{"formula": "Sc4AuCu3", "sg": "P4/mmm", "xc": "HSE06 hybrid DFT", "average volume per atom [Å3/atom]": 18.0}
{"formula": "SrMg₅N₂Sb₂", "sg": "I4/mmm, No. 139", "xc": "r2SCAN meta-GGA", "average volume per atom [Å3/atom]": 18.3}
{"formula": "6H-zinc monosulfide", "case": "pressurized to 3 GPa", "observed": "ZnS (4-layer polytype, P63mc) at ambient pressure: volume 19.81 Å³/atom (diffraction)", "xc": "DFT (PBEsol)", "average volume per atom [Å3/atom]": 18.6}
{"formula": "MnIrCoGe", "sg": "F4̄3m, No. 216", "case": "pressurized to 6 GPa", "xc": "r2SCAN-L", "average volume per atom [Å3/atom]": 12.8}
{"formula": "GeIrF₆", "sg": "R3̄, No. 148", "xc": "HSE06 hybrid DFT", "remark": "doubtful: it relaxed to a cell whose proportions differ from the given one's by over 8%", "average volume per atom [Å3/atom]": 14.3}
{"formula": "In₃GaP₃As", "sg": "Amm2, No. 38", "xc": "r2SCAN meta-GGA", "average volume per atom [Å3/atom]": 25.0}
{"formula": "Na₂ScInI₆", "sg": "R3, No. 146", "xc": "DFT (PBEsol)", "average volume per atom [Å3/atom]": 38.0}
{"formula": "Sn₆SSe₃Te₂", "sg": "Pmm2, No. 25", "xc": "SOGGA", "average volume per atom [Å3/atom]": 26.9}
{"formula": "ZnIn₂TiO₆", "sg": "R3, No. 146", "xc": "MACE-MPA-0 (machine-learned potential)", "average volume per atom [Å3/atom]": 12.4}
{"formula": "SrSn₂S₃", "sg": "C2/m, No. 12", "xc": "r2SCAN meta-GGA", "average volume per atom [Å3/atom]": 25.8}
{"formula": "WAl", "sg": "P4/nmm", "xc": "PET-MAD-S 1.6 (machine-learned potential)", "average volume per atom [Å3/atom]": 15.4}
{"formula": "Ga₇P₂AsSb₄", "sg": "R3m, No. 160", "xc": "r2SCAN meta-GGA", "average volume per atom [Å3/atom]": 25.5}
{"formula": "MgCdSeTe", "sg": "I2₁2₁2₁, No. 24", "xc": "r2SCAN meta-GGA", "average volume per atom [Å3/atom]": 30.8}
{"formula": "As2OSeS", "sg": "P1", "case": "-2.4% biaxial strain in the (010) plane", "xc": "rVV10", "average volume per atom [Å3/atom]": 21.4}
{"formula": "MgTaCo₂", "sg": "P4/mmm, No. 123", "xc": "HSE06 hybrid DFT", "remark": "doubtful", "average volume per atom [Å3/atom]": 15.1}
{"formula": "CaO", "sg": "P63mc", "observed": "CaO (Fm-3m): volume 13.91 Å³/atom (diffraction)", "xc": "r2SCAN meta-GGA", "average volume per atom [Å3/atom]": 17.6}
{"formula": "CdZn₄Se₄Te", "sg": "Imm2, No. 44", "case": "pressurized to 1 GPa", "xc": "Stillinger-Weber (force field)", "average volume per atom [Å3/atom]": 24.4}
{"formula": "CaBiBO₄", "sg": "C2/m, No. 12", "xc": "r2SCAN meta-GGA", "average volume per atom [Å3/atom]": 13.5}
{"formula": "BaSr₂In₃Sn₃H₃", "sg": "R3, No. 146", "xc": "PBEsol+D3(BJ)", "average volume per atom [Å3/atom]": 23.1}
{"formula": "titanium monosilicide", "sg": "Cmcm, No. 63", "xc": "PET-MAD-S 1.6 (machine-learned potential)", "average volume per atom [Å3/atom]": 14.8}
{"formula": "Sr₄NiPtZn₂N₂", "sg": "I4/mmm, No. 139", "xc": "DFT (PBEsol)", "average volume per atom [Å3/atom]": 21.2}
{"formula": "Ba₃Ta₂O₈", "sg": "R3̄m, No. 166", "xc": "r2SCAN+rVV10", "average volume per atom [Å3/atom]": 17.2}
{"formula": "Ir₅Cu", "sg": "P4/mmm, No. 123", "xc": "r2SCAN meta-GGA", "average volume per atom [Å3/atom]": 13.8}
{"formula": "BaLa₂SnO₆", "sg": "R3, No. 146", "case": "[0001] axis strained uniaxially by -3%", "xc": "r2SCAN meta-GGA", "average volume per atom [Å3/atom]": 16.6}